AlWCo4 (F-43m) was studied in MACE-MPA-0 (machine-learned potential), where its modulus of rigidity (Hill average) equals 83.77 GPa, its E$_{VRH}$ equals 222.5 GPa, its C11 equals 300.5 GPa, its C12 equals 172.9 GPa and its C44 equals 100.5 GPa. NbZnLi$_2$O$_4$ (#187) was studied in PET-OMat-S (machine-learned potential), where its modulus of rigidity (Hill average) equals 46.21 GPa, its E$_{VRH}$ equals 122.1 GPa, its C11 equals 183.8 GPa, its C12 equals 128.0 GPa, its C13 equals 59.79 GPa and its C33 equals 176.1 GPa. Within MACE-MPA-0 (machine-learned potential), Ca3ZnO4 (Pm-3m) is found to have a modulus of rigidity (Hill average) of 69.80 GPa, an E$_{VRH}$ of 173.1 GPa, an energy difference ΔE with respect to the Imm2 phase of -28.10 meV atom⁻¹, a ν$_{VRH}$ of 0.240, a longitudinal wave velocity of the polycrystalline aggregate of 7.207 km s⁻¹ and an isotropic aggregate V$_S$ of 4.214 km s⁻¹. zinc-blende magnesium selenide (#216) was studied in MACE-MPA-0+D3(BJ) (machine-learned potential), where its modulus of rigidity (Hill average) equals 17.67 GPa, its E$_{VRH}$ equals 47.68 GPa, its C11 equals 65.64 GPa, its C12 equals 46.08 GPa, its C44 equals 26.25 GPa and its ν$_{VRH}$ equals 0.349. Within Stillinger-Weber (force field), Zn6SeSTe4 (P3) is found to have a modulus of rigidity (Hill average) of 30.07 GPa, an E$_{VRH}$ of 79.71 GPa, a C11 of 123.0 GPa, a C12 of 59.97 GPa, a C13 of 50.69 GPa and a C33 of 118.0 GPa. Ga2O3 (R-3) was studied in DFT-PBEsol, where its modulus of rigidity (Hill average) equals 86.64 GPa, its E$_{VRH}$ equals 223.2 GPa, its C11 equals 368.8 GPa, its C12 equals 149.0 GPa and its C13 equals 85.23 GPa. In experiments on Ga2O3 (C2/m), the shear modulus is 79.9 GPa (single crystal, resonant ultrasound spectroscopy). In experiments on Ga2O3 (β, C2/m), the Young's modulus is 228 GPa (298 K, Voigt average of measured single-crystal stiffnesses). wurtzite BeTe (P63mc) was studied in PET-MAD-S 1.6+D3(BJ) (machine-learned potential), where its modulus of rigidity (Hill average) equals 37.16 GPa, its E$_{VRH}$ equals 91.55 GPa, its C11 equals 111.8 GPa, its C12 equals 35.02 GPa, its C13 equals 22.31 GPa and its C33 equals 128.8 GPa. Within MACE-MPA-0 (machine-learned potential), In2GaSb3 (I-4m2) is found to have a modulus of rigidity (Hill average) of 19.83 GPa, an E$_{VRH}$ of 51.67 GPa, a C11 of 76.18 GPa, a C12 of 17.97 GPa, a C13 of 36.16 GPa and a C33 of 60.38 GPa. Within DFT-PBE, AlBP$_2$ (#115) is found to have a modulus of rigidity (Hill average) of 75.73 GPa, an E$_{VRH}$ of 184.7 GPa, a C11 of 216.1 GPa, a C12 of 29.19 GPa and a C13 of 68.52 GPa. NbNaSe$_2$ (#194) was studied in PET-OMat-S (machine-learned potential), where its modulus of rigidity (Hill average) equals 37.70 GPa, its E$_{VRH}$ equals 94.92 GPa, its C11 equals 128.0 GPa, its C12 equals 54.27 GPa, its C13 equals 29.79 GPa and its C33 equals 112.3 GPa. AlSc$_5$N$_6$ (#8) was studied in PET-OMAD-S (machine-learned potential), where its modulus of rigidity (Hill average) equals 75.98 GPa, its E$_{VRH}$ equals 197.8 GPa, its ν$_{VRH}$ equals 0.302, its longitudinal wave velocity of the polycrystalline aggregate equals 8.521 km s⁻¹, its isotropic aggregate V$_S$ equals 4.541 km s⁻¹ and its θ$_D$^el equals 648.9 K. Within MACE-MPA-0 (machine-learned potential), Sc2AlTiO6 (R32) is found to have a modulus of rigidity (Hill average) of 45.15 GPa, an E$_{VRH}$ of 123.0 GPa, a C11 of 265.1 GPa, a C12 of 179.6 GPa, a C13 of 89.87 GPa and a C33 of 167.2 GPa.